Benchmark for Ba2CuGe2O7 (P-421m)

Néel temperature. In the lab it is 3.2 K. Calculations give 6.3 K with DFT (r2SCAN).

Lattice constant a. In the lab it is 8.466 Å (tetragonal, non-centrosymmetric, X-ray diffraction). Calculations give 8.499 Å with hybrid DFT (HSE06) and 8.521 Å with DFT (r2SCAN).

Static dielectric constant. Experiment gives 9.43 (polycrystal, 97% dense, Hakki-Coleman resonator). Calculations give 9.55 with r2SCAN and HSE06 and 9.5 with r2SCAN+U, with HSE06's ε∞.

C66. Experiment gives 33.56 GPa (single crystal, 1.4 K, ultrasonic pulse-echo). Calculations give 45.9 GPa with r2SCAN and HSE06 and 45.9 GPa with DFT (r2SCAN).

Highest zone-center phonon (calculated without LO-TO splitting). In the lab it is 844 cm⁻¹ (single crystal, 7 K, polarized infrared reflectivity) and 838 cm⁻¹ (single crystal, 300 K, polarized infrared reflectivity). Calculations give 821 cm⁻¹ with DFT (r2SCAN) and 827 cm⁻¹ with r2SCAN+U.

Lattice constant c. Experiment gives 5.449 Å (polycrystal, 295 K, X-ray diffraction) and 5.445 Å (tetragonal, non-centrosymmetric, X-ray diffraction). Calculations give 5.454 Å with hybrid DFT (HSE06) and 5.415 Å with DFT (r2SCAN).